Calculations on Cu<sub>2</sub>ZnGeTe<sub>4</sub> (I-42m, No. 121) (ε<sub>biax</sub> = +2% in the (100) plane) with PET-OMat-S (machine-learned potential) yield an average volume per atom of 28.5 Å^3/atom.
Calculations on YbPbTe<sub>2</sub> (R-3m, No. 166) with SevenNet-0 (machine-learned potential) yield an isotropic shear modulus μ (Hill approximation) of 18.97 GPa, a Young's modulus (Voigt–Reuss–Hill average) of 47.66 GPa, a second-order elastic constant C<sub>11</sub> of 56.57 GPa, a second-order elastic constant C<sub>12</sub> of 17.26 GPa, a second-order elastic constant C<sub>13</sub> of 23.54 GPa and a second-order elastic constant C<sub>33</sub> of 51.01 GPa.
Calculations on In2GaAlSb4 (Pmm2) with PBE+D3 yield a directionally averaged hole effective mass (harmonic mean) of 0.065 m_e.
Calculations on TaNbP2 (Pmm2) (-3% biaxial strain in the (001) plane) with DFT (PBEsol) (remark: doubtful) yield a density of states N(E) averaged over approximately E<sub>F</sub> ± 0.2 eV of 0.128 states/eV per atom.
With DFT (PBEsol), we obtain for Sb2CS (R3m) a density of states N(E) averaged over approximately E<sub>F</sub> ± 0.2 eV of 0.287 states/eV per atom and a Fermi velocity averaged over the Fermi surface of 7.724 10⁵ m/s.
Calculations on Mo<sub>2</sub>S<sub>3</sub>Se (P3m1, No. 156) with PBE+D3(BJ) yield a cell length a of 3.180 Å, a c of 12.24 Å, a ρ<sub>calc</sub> of 5.684 g cm⁻³ and an average nearest-neighbor distance ⟨d<sub>NN</sub>⟩ of 2.422 Å.
With HSE06@PBE, we obtain for NaLaMo2O8 (I-4) (at 4 GPa) a calculated direct gap E<sub>g</sub>,dir of 5.320 eV.
Calculations on HfZrSi<sub>3</sub> (Cc, No. 9) (-3.6% (001) biaxial strain, out-of-plane dimension fixed) with DFT (r2SCAN) yield a density of states N(E) averaged over approximately E<sub>F</sub> ± 0.2 eV of 0.440 states/eV per atom and an average in-plane normal stress (+ tensile, − compressive) of -13.36 GPa.
Calculations on an isolated sheet of CaPb<sub>3</sub>I<sub>8</sub> (+3% equibiaxial in-plane strain) with r2SCAN+rVV10 yield an IP of 6.78 eV.
Calculations on Mg2Pb (Fm-3m) with PBE+D3 yield a calculated energy gap of 0.00 eV.
Calculations on tetragonal BaTiO<sub>3</sub> (P4mm, No. 99) with PET-OMAD-S (machine-learned potential) yield an average volume per atom of 12.7 Å^3/atom. Experimentally, BaTiO3 (P4mm) has a volume of 12.81 Å³/atom (298 K, diffraction).
With DFT (PBE), we obtain for Ba2SnPbO6 (Fm-3m) (+2% biaxial strain in the (001) plane, other dimensions held) a softest optical mode frequency at q = 0 (negative if unstable) of -139.2 cm^-1.
With rev-vdW-DF2, we obtain for RbSn2AsBr2 (P-6m2, No. 187) an average volume per atom of 33.3 Å^3/atom.
With DFT (PBE), we obtain for LaScAl<sub>2</sub>O<sub>6</sub> (P4/mmm, No. 123) a calculated energy gap of 1.91 eV.
Calculations on IrPt (Cmmm, No. 65) with r2SCAN+rVV10 yield a calculated energy gap of 0.00 eV.
Calculations on cubic BaZrO<sub>3</sub> (+1.6% [111] uniaxial strain, lateral dimensions fixed) with HSEsol yield a calculated energy gap of 4.58 eV. When unstrained BaZrO3 (cubic perovskite, Pm-3m) is measured, the band gap is 4.8 eV (powder, UV-visible spectroscopy).
With DFT (PBEsol), we obtain for NaTiAs (P4/nmm, No. 129) (keeping the NaMnAs lattice) a calculated energy gap of 0.00 eV.
With hybrid DFT (HSE06), we obtain for Nd<sub>2</sub>NiO<sub>4</sub> (I4/mmm, No. 139) (remark: not the ground state) a largest single-site spin moment (m<sub>max</sub>) of 2.891 μ_B. When Nd2NiO4 (low-temperature tetragonal (LTT) Ruddlesden-Popper, P42/ncm) is measured, the ordered moment is 3.2 μB (powder, for Nd, 1.5 K, earlier experiment).
Calculations on PtIrNi<sub>2</sub>Si<sub>4</sub> (Pm, No. 6) with vdW-DF2 yield a calculated energy gap of 0.00 eV.
Calculations on GaAl<sub>2</sub> (I4/mmm, No. 139) (pressurized to 5 GPa) with MS2 yield a density of states N(E) averaged over approximately E<sub>F</sub> ± 0.2 eV of 0.370 states/eV per atom.
Calculations on FePd<sub>2</sub>PtNi<sub>4</sub> (P4mm, No. 99) with EAM (force field) yield an isotropic shear modulus μ (Hill approximation) of 56.88 GPa, a Young's modulus (Voigt–Reuss–Hill average) of 153.8 GPa, a second-order elastic constant C<sub>11</sub> of 226.1 GPa, a second-order elastic constant C<sub>12</sub> of 140.3 GPa, a second-order elastic constant C<sub>13</sub> of 158.3 GPa and a second-order elastic constant C<sub>33</sub> of 198.5 GPa.
With DFT (PBEsol), we obtain for RuNi2Al (Fm-3m) an average volume per atom of 12.0 Å^3/atom.
Calculations on Cu<sub>2</sub>NiTe<sub>3</sub> (P-6m2, No. 187) with SevenNet-0 (machine-learned potential) yield a ΔH<sub>f</sub> of -0.01 eV atom⁻¹.
With PBE+D3(BJ), we obtain for CsI (Fm-3m) (+2% biaxial strain in the (111) plane) an ε<sub>∞</sub> (isotropic average) of 2.827, a directionally averaged long-wavelength refractive index of 1.681 and an optical birefringence (extraordinary minus ordinary) of -0.010. In experiments on unstrained CsI (Pm-3m), the electronic permittivity is 3 (table mostly at 300 K) and the refractive index is 1.74 (mid-IR optics).